DFT results

compound	symmetry	system	method	remark	result	observed
orthorhombic LiMn3Ni2O8	Imm2	-	PBE+U	-	calculated gap between filled and empty bands at the mesh's k-points, which can be wider than the band gap (0 if under 0.1 eV) 0.00 eV	-
hexagonal ZrN (zirconium mononitride)	P63/mmc	uniaxial strain ε = +0.75% along [11-20]	LDA	doubtful	mean Fermi velocity 4.755 10⁵ m/s	-
tetragonal Al2NP	P-4m2	-	r²SCAN	-	shear modulus (Hill average) 73.59 GPa; Young's modulus (Hill average) 185.7 GPa; elastic constant C11 239.0 GPa; elastic constant C12 55.01 GPa; elastic constant C13 101.2 GPa; elastic constant C33 176.0 GPa	-
rhombohedral SnGe5N8	R-3m	-0.8% (11-20) biaxial strain	r²SCAN	-	electron effective mass 0.20 m_e	-
β-strontium disilicide	I41/amd	uniaxial strain ε = +2.4% along [001]	r²SCAN	-	mean transverse strain -0.549 %	-
hexagonal K3Cl2I	P-6m2	-	optB88-vdW	-	volume 35 Å³/atom	-
NiMn	Amm2	at 5 GPa	r²SCAN+rVV10	-	magnetic moment 0.0 μB/atom	-
trigonal GaAl2SbAs2	P3m1	-	PET-OMAD-S (machine-learned potential)	without LO-TO splitting	highest zone-center phonon 355 cm-1	-
trigonal Co2PdSi6	P-3m1	-	GGA-PBE	-	density of states within about 0.2 eV of the Fermi level 0.249 states/eV per atom	-
monoclinic Ni4GeSi3	Pm	+2.4% biaxial (010) strain at constant perpendicular cell length	GGA-PBE	doubtful	energy relative to the unstrained cell 13.41 meV/atom	-
rhombohedral Cd3InScO6	R3m	-	GGA-PBE	-	hole mass (harmonic mean over directions) 1.210 m_e	-
cubic K3MoF6 (potassium hexafluoromolybdate(III))	Fm-3m	-	HSE06@PBE	-	calculated band gap 3.0 eV	-
rhombohedral HgZnSn2O6	R3	+2.4% biaxial (0001) strain at constant perpendicular cell length	optB88-vdW	-	calculated band gap 0.3 eV	-
monoclinic In2AlGaO6	Cm	-	PBE0@PBE	-	calculated smallest direct gap 4.625 eV	-
hR6-calcium disilicide	-	-	rVV10	-	density of states within about 0.2 eV of the Fermi level 0.159 states/eV per atom	-
monoclinic CuPt2FeO4	C2/m	+3% (010) biaxial strain	GGA-PBE	-	density of states within about 0.2 eV of the Fermi level 0.596 states/eV per atom; spin polarisation near the Fermi level -17.13 %; largest spin moment on one atom 1.513 μB; mean in-plane stress, positive in tension 10.95 GPa	-
Mo2As2O	R-3m	+1.5% uniaxial strain along [0001]	r²SCAN	-	lattice constant a 4.244 Å; lattice constant c 19.48 Å; density 5.867 g/cm³; mean distance to the nearest neighbour 2.116 Å; shortest distance from O to its first shell of neighbours 1.893 Å; longest distance from O to its first shell of neighbours 1.893 Å	-
CuInTe2	I-42d	+0.75% biaxial strain in the (100) plane	GGA-PBEsol	-	lattice constant c 12.49 Å; density 6.045 g/cm³; mean distance to the nearest neighbour 2.625 Å; shortest distance from In to its first shell of neighbours 2.822 Å; longest distance from In to its first shell of neighbours 2.822 Å; strain normal to the (100) plane -0.931 %	unstrained CuInTe2 (chalcopyrite, I-42d): a = 6.179, c = 12.365 Å (298 K), density 6.1 g/cm³
Ni3Ru4	C2/m	-	WC	doubtful: it includes the strain energy of another functional's geometry	formation energy 0.1 eV/atom	-
hexagonal Ta2HfSnS4	P-6m2	-	GGA-PBE	-	density of states within about 0.4 eV of the Fermi level 0.486 states/eV per atom	-
TiCoAl2	R3m	-	EAM (force field)	doubtful: it relaxed to a cell whose proportions differ from the given one's by over 8%	shear modulus (Hill average) 38.13 GPa; Young's modulus (Hill average) 100.3 GPa; elastic constant C11 159.8 GPa; elastic constant C12 73.02 GPa; elastic constant C13 53.00 GPa; elastic constant C33 144.1 GPa	-
orthorhombic Ga2CuSn	Pmm2	-	r²SCAN	doubtful	mean Fermi velocity 9.605 10⁵ m/s	-
InN (indium(III) nitride)	-	-	GFN1-xTB (tight binding)	-	shear modulus (Hill average) 28.55 GPa; Young's modulus (Hill average) 76.22 GPa; elastic constant C11 118.8 GPa; elastic constant C12 57.00 GPa; elastic constant C13 52.36 GPa; elastic constant C33 131.1 GPa	C12 104 GPa (wurtzite, 300 K); InN (P63mc): C11 225 GPa (film, grazing-incidence inelastic x-ray scattering), C13 108 GPa (film, grazing-incidence inelastic x-ray scattering), C33 265 GPa (film, grazing-incidence inelastic x-ray scattering)
orthorhombic Hg3SeTe2	Imm2	-	GGA-PBEsol	without LO-TO splitting	highest zone-center phonon 164 cm-1	-
monoclinic Cu2PbO2	C2/c	under +3.38% shear between [001] and [010]	mBJ	doubtful	hole mass (harmonic mean over directions) 2.358 m_e	-
rhombohedral ScCdInO4	R3m	-3% biaxial (11-20) strain at constant perpendicular cell length	GGA-PBEsol	-	energy relative to the unstrained cell 26.92 meV/atom; mean in-plane stress, positive in tension -10.76 GPa	-
CuPt-ordered InAlP2	-	-	GGA-PBEsol	-	density 3.711 g/cm³; mean distance to the nearest neighbour 2.408 Å	-
monoclinic Ag3In3BiSb	Pm	-	r²SCAN	-	mean distance from the Bi site to its 10 nearest neighbours 3.394 Å	-
trigonal Mo2S3Se	P3m1	uniaxial strain ε = -3% along [1-100]	GFN1-xTB (tight binding)	doubtful: it relaxed to a cell whose proportions differ from the given one's by over 8%	lowest optical phonon at the zone centre (negative if imaginary) 20.27 cm⁻¹	-
TaTi4C5	R-3m	+3% uniaxial strain along [0001]	r²SCAN	-	volume 11 Å³/atom	-
rhombohedral Ga5P3As2	R3m	-	GW (G₀W₀@PBE)	-	calculated band gap 1.7 eV	GaAs0.4P0.6 (alloy, F-43m): band gap 2.1 eV (300 K)
monoclinic InAl5P6	Cm	-	PBE+D3(BJ)	doubtful	electron effective mass 0.35 m_e	-